DFT results

With GGA-PBEsol, we obtain for D022 VNi3 [I4/mmm] a lattice parameter a of 3.480 Å and a lattice constant c of 7.109 Å. Experiment gives it a = 3.55 Å (TiAl3 type (DO22)).
With r²SCAN with independent particles and G0W0's gap, at 589 nm, we obtain for Sr2CuO2Cl2 [I4/mmm] (on the r2SCAN structure) a RI of 2.77 and an optical birefringence of 1.22.
With MACE-MPA-0 (a learned potential that was trained on PBE), at its own relaxed structure and not DFT's, we obtain for IrZr [Pm-3m, cubic] a formation energy of -0.8 eV/atom.
With r²SCAN, we obtain for 413 MAX phase Ti4AlN3 (remark: without LO-TO splitting) an ω_max(Γ) of 613 cm⁻¹. As measured, it has a highest zone-centre phonon of 592 cm⁻¹ (300 K, Raman scattering).
Calculations on L12 PdAu3 [Pm-3m] with vdW-DF-cx yield an average volume per atom of 16 A^3/atom.
With vdW-DF3-opt2, we obtain for tetragonal RhTi an average volume per atom of 15 A^3/atom. Measurements on it find a volume of 14.60 Å³/atom (diffraction).
Calculations on PbAg7P3S12 [P21/c, monoclinic] with B3LYP (remark: it relaxed far from the starting structure) yield a calculated bandgap of 3.1 eV. In the lab, PbAg7P3S12 (monoclinic) shows a band gap of 2.09 eV.
With HSE, we obtain for mercury thioindate thiospinel a calculated E_g (direct) of 1.74 eV. In experiments on it, the smallest direct gap is 1.75 eV (optical reflection).
Calculations on jacobsite (Mn ferrite) with r²SCAN0 yield an average volume per atom of 11 A^3/atom. Measurements on MnFe2O4 (Fd-3m) find a volume of 10.96 Å³/atom (diffraction).
Calculations on NbF5 [C2/m] with GGA-PBE (remark: it relaxed far from the starting structure) yield a lattice parameter a of 10.455 Å, a lattice parameter b of 15.333 Å, a lattice constant c of 5.954 Å and a β of 91.01 °. In the lab, NbF5 (C2/m) shows a = 9.486, b = 14.297, c = 4.989 Å (single crystal, 100 K, single-crystal XRD, on the paper's own axes).
Calculations on anhydrous lithium hydroxide (LiOH) [P4/nmm, tetragonal] with GGA-PBE yield a formation energy of -1.6 eV/atom. Experimentally, it has a formation enthalpy of -484.93 kJ/mol (298.15 K).
With HSEsol, we obtain for europium hexaboride (EuB6) [Pm-3m, cubic] a formation energy of -0.5 eV/atom.